Simulation summary

With r2SCAN, we obtain for Co3Ni8 in C2/m, no. 12 a formation energy of 0.00 eV per atom.
Experimentally, Nd2O2S (P-3m1) has a formation enthalpy of -1734 kJ/mol (powder, average of compiled experimental values). Calculations on Nd2O2S in P-3m1, no. 164 with r2SCAN yield a formation energy of -3.38 eV per atom.
Calculations on Tl2HgCl8 in C2/m, no. 12 with r²SCAN+rVV10 yield a formation energy of -0.89 eV per atom.
With r2SCAN, we obtain for Sc6Co16Si7 in Fm-3m, no. 225 a formation energy of -0.54 eV per atom.
With r2SCAN, we obtain for BaBeF4 in Pnma a formation energy of -3.94 eV per atom.
Calculations on LiCuIn2S4 in I-4, no. 82 with r2SCAN yield a formation energy of -0.89 eV per atom.
With r2SCAN, we obtain for NbCo2Al4 in R-3m, no. 166 a formation energy of -0.33 eV per atom.
Calculations on Bi24RuAs7S48 in P1, no. 1 with r²SCAN+rVV10 yield a formation energy of -0.34 eV per atom.
Calculations on Fe3Al2 in R-3m, no. 166 with r2SCAN yield a formation energy of -0.10 eV per atom.
With HSE06+D3, we obtain for HgSb4Te7 in P-3m1 a formation energy of -0.12 eV per atom.
With r²SCAN+rVV10, we obtain for Y12Ni6In in Im-3, no. 204 a formation energy of -0.34 eV per atom.
Calculations on AgSn2As3 in Cc, no. 9 with r²SCAN+rVV10 yield a formation energy of -0.03 eV per atom.
Calculations on VB2O4 in C2/c, no. 15 with HSE06 yield a formation energy of -2.54 eV per atom.
With r²SCAN+rVV10, we obtain for SrLaO in C2/m, no. 12 a formation energy of -2.03 eV per atom.
Calculations on La3Pt4Ga7 in C2/m, no. 12 with r²SCAN+rVV10 yield a formation energy of -0.95 eV per atom.
With r²SCANh, we obtain for ordered W0.5Mo0.5O2 in P-1, no. 2 a formation energy of -2.10 eV per atom.
With r2SCAN, we obtain for Hf3TiC4 in Pm-3m a formation energy of -1.02 eV per atom.
With HSE06, we obtain for langasite-type Ba3Fe3NbSi2O14 a formation energy of -2.66 eV per atom.
With r2SCAN, we obtain for Sn2Te3 in R-3m a formation energy of -0.22 eV per atom.
With r²SCAN+rVV10, we obtain for BaSbF5 in Pbcm, no. 57 a formation energy of -3.31 eV per atom.
With r²SCAN+rVV10, we obtain for Ca6Cd2O in C2/m, no. 12 a formation energy of -0.85 eV per atom.
Calculations on Mg56Si7CN48 in F222, no. 22 with r2SCAN yield a formation energy of -0.92 eV per atom.
With r2SCAN, we obtain for Zr3N2 in Immm, no. 71 (non-spin-polarized) a formation energy of -1.60 eV per atom.
Calculations on V2SiC in P6_3/mmc, no. 194 with r2SCAN yield a formation energy of -0.59 eV per atom.